Calculated properties

zinc-blende InSb [F-43m] | PBEsol | shear modulus (VRH average) 21.33 GPa | E_VRH 55.10 GPa | c11 62.91 GPa | c12 34.59 GPa | c44 28.07 GPa | ν_VRH 0.291; vs observed: shear modulus = 22.1 GPa (isotropic average of measured elastic constants), Young's modulus = 61.9 GPa (zincblende, isotropic polycrystal average), C11 = 67.2 GPa (single crystal, 298 K, adiabatic), C12 = 36.7 GPa (single crystal, 298 K, adiabatic), C44 = 30.1 GPa (zincblende), Poisson's ratio = 0.298 (isotropic average of measured elastic constants)
tetragonal ordered In0.5Ga0.5P0.5As0.5 [P-4m2], -0.75% biaxial strain in the (001) plane | GFN1-xTB (tight binding) (remark: without LO-TO splitting) | highest optical phonon frequency at Γ 353 1/cm
TaVCN [P31m] | RPBE | mean density of states in a window of roughly ±0.4 eV centred on EF 0.622 states/eV per atom
Pr2Ni12As7 [P-6] | PBE (remark: 4f levels left out) | calculated E_CBM − E_VBM over the mesh k-points only (may exceed the true Eg, taken as 0 if below 0.1 eV) 0.00 eV
hexagonal LiPbGe [P63/mmc] | AM05 (remark: doubtful) | mean density of states in a window of roughly ±0.2 eV centred on EF 0.412 states/eV per atom
orthorhombic Ta2VTiSi4 [Pmm2], +2.25% shear strain between [010] and [001] | r²SCAN | calculated band gap Eg 0.00 eV
trigonal ZrMoN2 [P-3m1], +1% biaxial strain in the (0001) plane | PBEsol | strain energy 3.371 meV/atom | avg. in-plane stress (+ = tension) 5.271 GPa
Ir [Fd-3m] | PBEsol | cell volume per atom 15.2 Å³/atom; vs observed: Ir (Fm-3m): volume = 14.15 Å³/atom (diffraction)
CoPtNi [Imm2], +1.5% uniaxial strain along [100] | r²SCAN | mean density of states in a window of roughly ±0.2 eV centred on EF 0.775 states/eV per atom | avg. Fermi velocity vF 3.697 10⁵ m/s | DOS spin polarization near EF -62.52 % | highest spin magnetic moment among all atomic sites 2.048 Bohr magnetons
monoclinic TaNbO5 [P2/m], +2.25% shear strain between [001] and [010] | r²SCAN | conduction-band effective mass 0.72 mₑ
tetragonal ordered CdS0.5Se0.5 [P-4m2] | PBEsol | frequency of the lowest Γ-point optical mode (negative values denote imaginary frequencies) 46.56 1/cm
monoclinic CoAuAs2S2 [P21], +1.5% biaxial strain in the (010) plane | PBE | cell length a 5.965 Å | unit-cell parameter b 5.849 Å | unit-cell parameter c 6.053 Å | ρ 7.389 g cm⁻³ | avg. NN distance rNN 2.378 Å | minimum distance from As to its nearest neighbors 2.337 Å
monoclinic Lu2Si2O7 [C2/m], +3% biaxial strain in the (001) plane, other dimensions held | PBE (remark: doubtful) | direction-averaged hole mass mh (harmonic mean) 2.132 mₑ | strain energy 22.22 meV/atom
cubic ScF3 | PBE | frequency of the lowest Γ-point optical mode (negative values denote imaginary frequencies) 125.4 1/cm
Ca3AsSb [Pmm2], +1% biaxial strain in the (001) plane | PBE | cell volume per atom 37.2 Å³/atom
Ge2SSe [Pmn21], -0.5% biaxial strain in the (010) plane | rev-vdW-DF2 | largest S–ligand distance in the first coordination shell 2.488 Å
tetragonal ordered PbZr0.5Hf0.5O3 [P4/mmm] | HSEsol | calculated direct band gap 3.391 eV
trigonal ordered Mg0.25Zn0.75O [P3m1], -2.4% biaxial strain in the (11-20) plane | optB88-vdW | cell volume per atom 11.9 Å³/atom
SrHf5 [P2/m], +1.5% uniaxial strain along [010] | r²SCAN | mean density of states in a window of roughly ±0.2 eV centred on EF 1.138 states/eV per atom | strain energy 1.845 meV/atom | uniaxial normal stress (compression negative) 1.716 GPa
cubic Ru2CoSn [Fm-3m] | r²SCAN (remark: doubtful) | shear modulus (VRH average) 75.78 GPa | E_VRH 202.9 GPa | c11 284.6 GPa | c12 172.3 GPa | c44 92.66 GPa | ν_VRH 0.339
hexagonal LaZn3Si2 [P6/mmm] | PET-MAD-S 1.6 (machine-learned potential) | frequency of the lowest Γ-point optical mode (negative values denote imaginary frequencies) 67.40 1/cm
trigonal Pb2MgF6 [P-3m1], on the lattice of Ca2MgF6 | PBE | calculated direct band gap 4.663 eV
rhombohedral PbSnAs2 [R3m], +0.8% biaxial strain in the (0001) plane | SevenNet-l3i5+D3(BJ) (machine-learned potential) | strain energy 0.897 meV/atom | avg. in-plane stress (+ = tension) 0.529 GPa
rhombohedral BeMg3Hg3Se7 [R3m] | PBEsol+D3(BJ) (remark: doubtful: the gap is so narrow that the bands may be inverted) | conduction-band effective mass 0.06 mₑ
GaInAsSb [R3m] | PBE | cell volume per atom 30.1 Å³/atom
monoclinic Ga4Al2P5As [Cm], +2% biaxial strain in the (001) plane | GFN1-xTB (tight binding) | cell volume per atom 22.7 Å³/atom
cubic SCl6 [Im-3m] | r2SCAN+rVV10 | ρ 2.293 g cm⁻³ | avg. NN distance rNN 2.157 Å | cell length a 7.078 Å | average of the 6 shortest interatomic distances from the S site 2.157 Å
rhombohedral Hf2Ta3V2C7 [R3m], +2.4% biaxial strain in the (0001) plane | SCAN | calculated band gap Eg 0.00 eV
Mg5S4Se [R3m] | MACE-MPA-0 (machine-learned potential) | frequency of the lowest Γ-point optical mode (negative values denote imaginary frequencies) 41.51 1/cm
Ti2WMoTe8 [P-6m2], -0.8% uniaxial strain along [1-100] | rev-vdW-DF2 | mean density of states in a window of roughly ±0.4 eV centred on EF 0.431 states/eV per atom | strain energy 0.460 meV/atom | uniaxial normal stress (compression negative) -0.629 GPa
monoclinic GeTi3O8 [P2/m] | PBEsol | direction-averaged hole mass mh (harmonic mean) 1.973 mₑ
tetragonal In2AlPAs2 [I-4m2] | PBE | conduction-band effective mass 0.04 mₑ